Crystal, Symmetry, System, Theory, Remark, Formation enthalpy [eV per atom], measured
ordered Hf2In0.5Ga0.5C, R-3m, 2/2 superlattice, PET-MAD-S 1.6 (machine-learned potential), -, -0.84, -
Cr5Ge (chromium germanide), Cmmm, -, PET-OMat-S (machine-learned potential), -, -0.01, -
Nb-W-Fe-Co compound NbWFe2Co8, P-4m2, 2/2 superlattice, DFT (r2SCAN), doubtful: it includes the strain energy of another functional's geometry, 0.05, -
Nb-Ni-Pt compound NbNiPt, Pmmm, 1/1 superlattice, BLYP, -, -0.51, -
Nb4C3 (niobium carbide), R-3m, -, r2SCAN+SOC, doubtful: it includes the strain energy of another functional's geometry, -0.70, -
ordered Ta0.5Nb0.5Mo4, P4/n, 2/2 superlattice, DFT (r2SCAN), -, -0.09, -
ordered AlSb0.5As0.5, P-3m1, 2/2 superlattice, RPA@r2SCAN, -, -0.19, -
Ba2OTe, P4/nmm, -, DFT (r2SCAN), -, -2.51, -
ZrTiSi (zirconium titanium silicide), Pma2, 2/2 superlattice, DFT (PBEsol), -, -0.66, -
Mn-Pd-Pt-Ni compound MnPd2Pt2Ni3, P4/nmm, 2/2 superlattice, DFT (r2SCAN), doubtful: it includes the strain energy of another functional's geometry, -0.20, -
MgPb2SnSe2S2, P21/m, 2 + 2 superlattice, MACE-MPA-0 (machine-learned potential), -, -0.68, -
magnesium metastannate, Cmcm, -, SCAN, doubtful: it includes the strain energy of another functional's geometry, -2.24, -
CsCl-type ScPd, -, -, hybrid DFT (HSE06), doubtful: it includes the strain energy of another functional's geometry, -1.03, formation enthalpy -179 kJ/mol
La-Ag-Al-Pb compound LaAg2AlPb, P4/mmm, 2/2 superlattice, DFT (r2SCAN), -, -0.35, -
FeMoCoPt, P4/mmm, 2 + 2 superlattice, DFT (PBEsol), -, -0.12, -
Ir-Ni compound Ir2Ni3, I4/mmm, -, PET-OMat-S (machine-learned potential), -, 0.05, -